DFT results

* Ti6PdPt (space group Pm-3, No. 200), biaxially strained by +1.5% in the (110) plane: r²SCAN (remark: without LO-TO splitting) top zone-centre optical mode 297 cm-1
* ordered In0.25Al0.75As0.5Sb0.5 (space group R3m, No. 160), biaxially strained by -3% in the (0001) plane: PET-OMAD-S (machine-learned potential) (remark: without LO-TO splitting) top zone-centre optical mode 356 cm-1
* ordered In0.4Al0.6As0.4Sb0.6 (space group R3m, No. 160), biaxially strained by -4.5% in the (0001) plane: GGA-PBEsol (remark: without LO-TO splitting) top zone-centre optical mode 371 cm-1
* InNbO4 (indium niobate) (space group I41md, No. 109): GGA-PBEsol (remark: without LO-TO splitting) top zone-centre optical mode 794 cm-1; vs expt.: InNbO4 (P2/c): highest zone-centre phonon = 817 cm⁻¹ (powder, Raman spectroscopy)
* Ga5P2As2Sb (space group R3m), at 3 GPa: PET-OMat-S+D3(BJ) (machine-learned potential) (remark: without LO-TO splitting) top zone-centre optical mode 376 cm-1
* K2HfWO6 (space group Fm-3m): PET-MAD-S 1.6 (machine-learned potential) (remark: without LO-TO splitting) top zone-centre optical mode 874 cm-1
* BaCu2GeS3Se (space group P1, No. 1), biaxially strained by -2% in the (100) plane: GGA-PBEsol (remark: without LO-TO splitting) top zone-centre optical mode 386 cm-1
* Bi3AsSe6 (space group R3m, No. 160): SevenNet-0+D3(BJ) (machine-learned potential) (remark: without LO-TO splitting) top zone-centre optical mode 184 cm-1
* MgLaCo2P2 (space group P-3m1, No. 164): PET-OMat-S (machine-learned potential) (remark: without LO-TO splitting) top zone-centre optical mode 384 cm-1
* Be4S3O (space group P-43m), on the lattice of Be4Se3O: DFT-LDA (remark: without LO-TO splitting) top zone-centre optical mode 638 cm-1
* Ti4PtLi (space group P4/mmm), -0.8% biaxial strain in the (110) plane: GGA-PBEsol (remark: without LO-TO splitting) top zone-centre optical mode 400 cm-1
* CsIF6 (cesium hexafluoroiodate(V)) (space group R-3, No. 148), biaxially strained by +1% in the (10-10) plane: GGA-PBEsol (remark: without LO-TO splitting) top zone-centre optical mode 556 cm-1
* RbMgBi (space group P4/nmm, No. 129), (110) biaxial strain, ε_∥ = -2.25%, ε_⊥ = 0: HSE (remark: without LO-TO splitting) top zone-centre optical mode 252 cm-1
* ZrFe5 (space group F-43m, No. 216), pressurized to 5 GPa: HSE (remark: without LO-TO splitting) top zone-centre optical mode 400 cm-1
* WNbC2 (space group R3m): PET-OMat-S (machine-learned potential) (remark: without LO-TO splitting) top zone-centre optical mode 683 cm-1
* TaWCo4 (space group Cmmm, No. 65): EAM (force field) (remark: doubtful: it relaxed to a cell whose proportions differ from the given one's by over 8%; without LO-TO splitting) top zone-centre optical mode 277 cm-1
* SrCaPt3Zn (space group R3m), +0.75% uniaxial strain along [1-100]: MACE-MPA-0 (machine-learned potential) (remark: without LO-TO splitting) top zone-centre optical mode 201 cm-1
* anatase-type zirconia, biaxially strained by -1.2% in the (110) plane: GGA-PBEsol (remark: without LO-TO splitting) top zone-centre optical mode 624 cm-1; vs expt.: unstrained ZrO2 (monoclinic, P21/c): highest zone-centre phonon = 753 cm⁻¹ (powder, Raman spectroscopy)
* GaAl2B2Sb5 (space group Imm2): r²SCAN (remark: without LO-TO splitting) top zone-centre optical mode 522 cm-1
* Nb8Ag (space group I4/mmm, No. 139): PET-OMat-S (machine-learned potential) (remark: without LO-TO splitting) top zone-centre optical mode 210 cm-1
* Ge3Sn6C (space group R3m, No. 160), pressurized to 1.5 GPa: r²SCAN (remark: without LO-TO splitting) top zone-centre optical mode 542 cm-1
* La4O (space group Pm-3m): MACE-MPA-0 (machine-learned potential) (remark: without LO-TO splitting) top zone-centre optical mode 270 cm-1
* SrZnC2O6 (space group R-3, No. 148), biaxially strained by +1.5% in the (10-10) plane: r²SCAN (remark: without LO-TO splitting) top zone-centre optical mode 1417 cm-1
* Sr2SeH2 (space group P-3m1, No. 164): MACE-MPA-0 (machine-learned potential) (remark: without LO-TO splitting) top zone-centre optical mode 869 cm-1